Simulation summary

- C2N2 (space group Pbca, orthorhombic), at 1 GPa: r2SCAN+D3(BJ) (remark: without LO-TO splitting) maximum zone-center phonon frequency (no LO-TO splitting) 2405 cm^-1; vs experiment: C2N2 (Pbca) at ambient pressure: highest zone-centre phonon = 2340 cm⁻¹ (20 K, Raman spectroscopy)
- ordered BaYAgSe0.5S2.5 (space group Cm, monoclinic): MACE-MPA-0 (machine-learned potential) (remark: without LO-TO splitting) maximum zone-center phonon frequency (no LO-TO splitting) 261 cm^-1
- Ba2PdLi (space group R3m, rhombohedral), on the lattice of Ba2NiLi: PET-OMat-S (machine-learned potential) (remark: without LO-TO splitting) maximum zone-center phonon frequency (no LO-TO splitting) 338 cm^-1
- Ru3Zn (space group P-6m2, hexagonal), +1% biaxial strain in the (10-10) plane: DFT (PBEsol) (remark: without LO-TO splitting) maximum zone-center phonon frequency (no LO-TO splitting) 272 cm^-1